| compound | space group | system | method | result | experimental value |
|---|---|---|---|---|---|
| iridium | - | (111) surface | RPA, on RPBE's structures | adsorption energy of CO in the random phase approximation -1.63 eV | - |
| orthorhombic perovskite YGaO3 | - | (012) surface | r2SCAN meta-GGA | surface energy γ 1.5 J/m2 | - |
| zinc-blende ZnS | F-43m | - | DD-r2SCANH with spin-orbit coupling | calculated band-gap energy 3.9 eV | band gap = 3.7 eV (295 K, optical transmission) |
| rhombohedral Hf2Zr4Pb2SnC4 | R3m | - | r2SCAN meta-GGA | density 9.51 g/cm^3; energy relative to the most stable decomposition products 34 meV per atom; cohesive energy 6.57 eV/atom; electronic density of states at the Fermi level N(E_F) 0.33 per eV per atom | - |
| Cu12Ga3Al | Im-3m | - | r2SCAN meta-GGA | average volume per atom 12 Å^3/atom | - |
| orthorhombic Ca2HfO4 | Pbca | - | HSE06 hybrid DFT | calculated minimum direct band gap 6.16 eV | - |
| rhombohedral Ni3Al2Si3 | R3m | (10-11) surface, nonmagnetic calculation | r2SCAN meta-GGA | surface energy γ 1.6 J/m2 | - |
| BaCaCuGaO3S | P4/nmm | (001) surface | HSE06, as a correction to r2SCAN+rVV10 | ionization potential from the HSE06 hybrid functional 2.21 eV; HSE06 electron affinity of the most stable surface -0.25 eV | - |
| trigonal SrIr2P2 | P3221 | - | r2SCAN+rVV10 | modulus of rigidity (G) 60 GPa; modulus of elasticity 159 GPa | - |
| Ag2In2Se3S | C2 | - | r2SCAN+rVV10 | heat of formation -0.5 eV/atom | - |
| tetragonal CuAl3P2Se2 | P-4m2 | - | r2SCAN+rVV10 | density 3.63 g/cm^3; energy relative to the most stable decomposition products 6 meV per atom; cohesive energy 4.21 eV/atom | - |
| trigonal Ti2PtAuBN | P-3m1 | - | r2SCAN meta-GGA | heat of formation -1.1 eV/atom | - |
| orthorhombic BaLa3Ga4 | Pmmn | - | r2SCAN+rVV10 | incompressibility 33 GPa | - |
| trigonal GaAlS3 | P31c | - | r2SCAN+rVV10 | average volume per atom 20 Å^3/atom | - |
| monoclinic Ra6AgS5 | P21/m | - | r2SCAN+rVV10 | modulus of rigidity (G) 16 GPa; modulus of elasticity 42 GPa | - |
| LiTaO2 | P63/mmc | - | the study of doping limits (r2SCAN, against HSE06's band edges) | n-type pinning energy below the CBM 1.32 eV | - |